| Compound | Symmetry | Case | Theory | Remark | Result | lab value |
|---|---|---|---|---|---|---|
| ZnSb2TiS6 | R3 | - | DFT (PBEsol) | doubtful | mean distance from the Zn site to its 6 nearest neighbours 2.559 Å | - |
| Ta2SiGe | Pmmm, No. 47 | - | DFT (PBE) | - | longest distance from Ge to its first shell of neighbours 2.626 Å | - |
| Li6CS | P-6m2, No. 187 | (0001)-plane biaxial strain: +1.5% | DFT (PBEsol) | - | density of states within about 0.2 eV of the Fermi level 0.101 states/eV per atom | - |
| hexagonal graphite (carbon) | - | - | DFT-LDA | - | bulk modulus 160 GPa | bulk modulus = 33 GPa (graphite, 298 K) |
| Ge2Sn | P3m1 | - | rSCAN | - | density of states within about 0.2 eV of the Fermi level 0.037 states/eV per atom | - |
| Bi4SeTe5 | R-3m, No. 166 | - | MACE-MPA-0 (machine-learned potential) | doubtful: it includes the strain energy of another functional's geometry | energy of formation -0.30 eV/atom | - |
| GaSc3O6 | Cm, No. 8 | - | DFT (PBE) | - | density 4.197 g/cm³; mean distance to the nearest neighbour 2.009 Å; lattice constant a 11.57 Å; lattice constant b 3.141 Å; lattice constant c 6.802 Å; β of the conventional cell 105.9 ° | - |
| Mo2SSe3 | P3m1, No. 156 | +3% [1-100]/[11-20] shear strain | PBE+D3(BJ) | - | hole mass (harmonic mean over directions) 0.887 m_e; energy relative to the unstrained cell 4.069 meV/atom; shear stress 2.282 GPa | - |
| Ge3Si8C | Cm, No. 8 | -4.5% axial strain in the [100] direction | GFN1-xTB (tight binding) | doubtful: so small a gap may close between the k-points | calculated band gap 0.02 eV | - |
| Ga3Al4PAs6 | Cm | -2% biaxial strain in the (100) plane | DFT (PBE) | - | longest distance from As to its first shell of neighbours 2.494 Å; strain normal to the (100) plane 1.085 % | - |
| tin antimonide | Fm-3m, No. 225 | cell parameters taken from SnAs | WC | - | density of states within about 0.2 eV of the Fermi level 0.326 states/eV per atom; mean Fermi velocity 16.03 10⁵ m/s | - |
| Ge2N2Te | - | nanosheet | DFT (PBEsol) | - | mean distance to the nearest neighbour 2.115 Å; height between the outermost atoms 7.132 Å; lattice constant a 3.120 Å; mean distance from the N site to its 3 nearest neighbours 1.916 Å | - |
| Cd5Hg2SeTe6 | Imm2, No. 44 | (001)-plane biaxial strain: +1% | Stillinger-Weber (force field) | - | energy relative to the unstrained cell 1.233 meV/atom; mean in-plane stress, positive in tension 0.598 GPa | - |
| BaI2 | Pnma | - | HSE06@PBE | - | calculated smallest direct gap 4.108 eV | - |
| KMgSb | P4/nmm, No. 129 | (001)-plane biaxial strain: -1.5% | rSCAN | - | volume 31.4 Å³/atom | unstrained KMgSb (P4/nmm): volume = 31.65 Å³/atom (diffraction) |
| Cd2AsBr | P3m1, No. 156 | - | r²SCAN+rVV10 | - | energy of formation -0.45 eV/atom | - |